With HSE06, we obtain for rhombohedral InBPSb (R3m) (-0.5% uniaxial strain along [0001]) a calculated min. direct gap of 1.257 eV.

With LDA, we obtain for cubic Al3BN4 (P-43m) a calculated min. direct gap of 3.281 eV.

With rev-vdW-DF2, we obtain for SiP (R3m) a calculated min. direct gap of 1.976 eV. Measurements on SiP (Cmc21) find a band gap of 1.71 eV.

Calculations on tetragonal AgMn2InTe4 (I-42m) (-1.5% biaxial strain in the (001) plane) with mBJ yield a calculated min. direct gap of 1.834 eV.

With HSE06, we obtain for wurtzite MgSe (P6_3mc) (+2.4% biaxial strain in the (10-10) plane, other dimensions held) a calculated min. direct gap of 3.436 eV. In the lab, unstrained MgSe (zinc blende, F-43m) shows a band gap of 4.05 eV (300 K).

With LDA, we obtain for tetragonal RbNaZnSe2 (I-4m2) a calculated min. direct gap of 1.198 eV.

With GW (G0W0@r2SCAN), we obtain for monoclinic CsRbSn2F6 (Pm) (on the lattice of CsRbGe2F6) a calculated min. direct gap of 4.132 eV.

Calculations on tetragonal NaAlGeO4 (I-4) with evGW0@PBEsol yield a calculated min. direct gap of 7.619 eV.

With PBEsol+D3, we obtain for monoclinic K4HClBr2 (P2/m) (+0.75% biaxial strain in the (001) plane) a calculated min. direct gap of 3.991 eV.

With GW (G0W0@HSE06), we obtain for Au3NbSeTe3 (R3m) a calculated min. direct gap of 1.986 eV.

With LDA, we obtain for r-BS (R-3m) a calculated min. direct gap of 3.021 eV.

Calculations on CdAlAsSe (R3m) (on the lattice of ZnAlAsSe) with GW (G0W0@HSE06) yield a calculated min. direct gap of 3.051 eV.

With HSE06, we obtain for rhombohedral K3Cu3P2 (R-3m) a calculated min. direct gap of 2.066 eV.

With HSE12s, we obtain for stannite Cu2CdGeSe4 a calculated min. direct gap of 1.188 eV. In experiments on it, the band gap is 1.29 eV (300 K).

Calculations on orthorhombic BaSeBr (Immm) (-4.5% uniaxial strain along [010], other dimensions held) with HLE17 yield a calculated min. direct gap of 2.159 eV.

Calculations on Mg5Se2Te3 (I-4m2) (on the lattice of Mg5S2Te3) with HISS yield a calculated min. direct gap of 3.769 eV.

Calculations on Al2AsSb (P3m1) (+0.5% biaxial strain in the (0001) plane) with HSE06 yield a calculated min. direct gap of 0.928 eV.

With GW (G0W0@r2SCAN), we obtain for cubic ordered Mg0.75Zn0.25O (Pm-3m) (-1.5% uniaxial strain along [111]) a calculated min. direct gap of 5.998 eV.

Calculations on tetragonal ordered Cs1.5Rb0.5Se (P-4m2) with RS-DDH+SOC yield a calculated min. direct gap of 3.537 eV.

With PBEsol, we obtain for B1 PbSe (+1.8% shear strain between [001] and [110]) (remark: doubtful: the gap is so narrow that the bands may be crossed or inverted) a calculated min. direct gap of 0.160 eV. In experiments on unstrained PbSe (rocksalt, Fm-3m), the smallest direct gap is 0.29 eV (300 K, direct).

Calculations on hexagonal NaAgLiSb (P6_3mc) (+1% biaxial strain in the (0001) plane) with PBEsol0 yield a calculated min. direct gap of 1.061 eV, a strain-induced change in total energy of 0.993 meV atom⁻¹ and a mean in-plane normal stress in the tension-positive convention of 0.926 GPa.

With B1WC, we obtain for monoclinic CdBe3S2Te2 (Pm) a calculated min. direct gap of 2.334 eV.

Calculations on tetragonal TiNI (P4/nmm) with HSE06+D3(BJ) yield a calculated min. direct gap of 1.398 eV.

Calculations on rhombohedral Hg2Cd3S4Se (R3m) (+3% biaxial strain in the (0001) plane, other dimensions held) with HISS yield a calculated min. direct gap of 1.081 eV, a strain-induced change in total energy of 19.62 meV atom⁻¹ and a mean in-plane normal stress in the tension-positive convention of 3.805 GPa.

Calculations on monoclinic GaPS2Se2 (C2) with SCAN yield a calculated min. direct gap of 2.395 eV.

With evGW0@r2SCAN, we obtain for CdI2-type HfS2 (at 1 GPa) a calculated min. direct gap of 3.157 eV.

Calculations on cubic TiPdGe (F-43m) (-1.5% biaxial strain in the (110) plane) with revPBE0 yield a calculated min. direct gap of 2.603 eV, a strain-induced change in total energy of 6.255 meV atom⁻¹ and a mean in-plane normal stress in the tension-positive convention of -4.163 GPa.

Calculations on rhombohedral Sr3Ta2O8 (R-3m) with r2SCAN yield a calculated min. direct gap of 4.894 eV.

With PBEsol, we obtain for monoclinic Al2BNP2 (Cm) (remark: doubtful: the gap is so narrow that the bands may be crossed or inverted) a calculated min. direct gap of 0.243 eV.

Calculations on NaLiIn2Te4 (I-4) (+4.5% shear strain between [001] and [100]) with TASK yield a calculated min. direct gap of 2.464 eV.

Calculations on Cd3Zn2S5 (R3m) with HSE06 yield a calculated min. direct gap of 2.322 eV.

With LDA, we obtain for rhombohedral BiAlO3 (R-3) (on the lattice of BiGaO3) (remark: doubtful: it relaxed to a cell whose proportions differ from the given one's by over 8%) a calculated min. direct gap of 2.826 eV.